Task: estimate the GGA-PBE result for tetragonal TiPbO₃ (remark: doubtful: it relaxed to a cell whose proportions differ from the given one's by over 8%).
Answer: volume 14 Å³ per atom
Experiment gives it a volume of 12.66 Å³/atom (90 K, diffraction).